Calculated properties

Task: estimate the PBE+D3(BJ) result for MoReS3Se [P3m1].
Answer: electronic density of states near the Fermi level (within about 0.2 eV) 0.489 states/eV per atom, spin polarization P close to the Fermi level 17.50 % and largest single-site spin moment (m_max) 0.422 μB

Q: What does LDA give for Sc2CuO4 [R3m]?
A: The electronic density of states near the Fermi level (within about 0.2 eV) is 0.758 states/eV per atom and the largest single-site spin moment (m_max) is 0.000 μB.

Task: estimate the GGA-PBE result for titanium platinum nickel silicide (Ti4Pt3NiSi8) [Pm].
Answer: enthalpy of formation -0.49 eV atom⁻¹

Q: What does GGA-PBEsol give for molybdenum boride (MoB) [I41/amd]?
A: The lattice parameter along the a axis is 3.104 Å, the unit-cell parameter c is 16.90 Å, the ρ is 8.711 g/cm^3, the average nearest-neighbor distance is 2.084 Å, the min. B–1NN distance is 1.864 Å and the d_max from B to its first coordination shell is 1.864 Å.
In experiments on it, a = 3.105 Å (MoB type, tetragonal) and the density is 8.77 g/cm³ (α, tetragonal).

Q: What does rev-vdW-DF2 give for L12 TiZn3 [Pm-3m]?
A: The cell volume per atom is 14.8 Å³/atom.
When it is measured, the volume is 15.20 Å³/atom (diffraction).

Task: estimate the HSE06@PBE result for magnesium tin lead bromide (MgSnPbBr6) [P312].
Answer: calculated E_gap 2.54 eV

Q: What does GGA-PBE give for silver chromium telluride (AgCrTe2) [R3m] (+1% biaxial strain in the (0001) plane)?
A: The softest optical mode frequency at q = 0 (negative if unstable) is 52.19 1/cm.

Q: What does TPSS give for Hf2ZrO6 [P-3m1] (remark: doubtful: it includes the strain energy of another functional's geometry)?
A: The enthalpy of formation is -3.52 eV atom⁻¹.

Task: estimate the GGA-PBE result for the Re-Ag-Al compound Re2AgAl [P4/mmm].
Answer: electronic density of states near the Fermi level (within about 0.2 eV) 0.941 states/eV per atom and Fermi velocity averaged over the Fermi surface 4.063 10⁵ m/s

Task: estimate the PBE+U result for calcium iron niobium oxide (CaFe2Nb2O9) [Cmc21].
Answer: cell volume per atom 13.2 Å³/atom

Q: What does revPBE+D3(BJ) give for AgLi5AlSn [R3m] (-0.8% uniaxial strain along [0001])?
A: The electronic density of states near the Fermi level (within about 0.2 eV) is 0.311 states/eV per atom.

Q: What does PET-OMAD-S (machine-learned potential) give for ordered Ge0.375Si0.625 [Cm] (+3% uniaxial strain along [100])?
A: The cell volume per atom is 21.3 Å³/atom.

Q: What does GGA-PBEsol give for PdNiGe [P4/nmm] (+3% biaxial strain in the (001) plane)?
A: The strain component in the direction normal to (001) is -2.547 %.

Q: What does r²SCAN give for As3B2In [Cmc21] (at 16 GPa)?
A: The cell volume per atom is 15.3 Å³/atom.

Task: estimate the GGA-PBE result for magnesium cadmium zinc oxide (Mg3CdZn2O6) [Cm] (-2% biaxial strain in the (001) plane) (remark: doubtful).
Answer: mh* (harmonic average over directions) 1.003 m0

Q: What does GGA-PBE give for cobalt ruthenium silicide (Co2RuSi) [Fm-3m]?
A: The cell volume per atom is 12.0 Å³/atom.

Q: What does GGA-PBE give for BiSbSe3 [Cc] (-2% biaxial strain in the (100) plane)?
A: The lattice parameter along the a axis is 11.08 Å, the lattice constant b is 7.804 Å, the unit-cell parameter c is 7.167 Å, the ρ is 6.299 g/cm^3, the average nearest-neighbor distance is 2.725 Å and the min. Sb–1NN distance is 2.683 Å.

Task: estimate the LAK result for yttrium scandium nitride (YSc4N5) [Immm] (-3% biaxial strain in the (100) plane).
Answer: calculated minimum direct band gap 0.832 eV

Task: estimate the GW (G0W0 from PBE) result for C5Si [P3m1] (-0.75% biaxial strain in the (0001) plane).
Answer: calculated E_gap 1.90 eV

Q: What does PBE+D3(BJ) give for ordered GaTe0.5Se0.5 [R3m]?
A: The cell volume per atom is 27.1 Å³/atom.

Task: estimate the GGA-PBEsol result for CoPtNi [Imm2].
Answer: net magnetization 0.94 μB per atom

Task: estimate the GGA-PBE result for hafnium niobium oxide (HfNb3O8) [C2/m].
Answer: enthalpy of formation -2.75 eV atom⁻¹

Q: What does r²SCAN give for potassium cobalt niobium oxide (KCo2Nb3O10) [P4/mmm]?
A: The calculated lowest unoccupied minus highest occupied band energy on the Brillouin-zone sampling grid (can exceed the band gap, 0 if smaller than 0.1 eV) is 0.18 eV.

Q: What does r2SCAN+D3(BJ) give for ordered NbWS2.5Te0.5Se [Pm]?
A: The lattice parameter along the a axis is 5.730 Å, the lattice constant b is 3.257 Å, the unit-cell parameter c is 13.12 Å, the ρ is 6.779 g/cm^3, the average nearest-neighbor distance is 2.477 Å and the angle β between the conventional lattice vectors a and c is 90.55 °.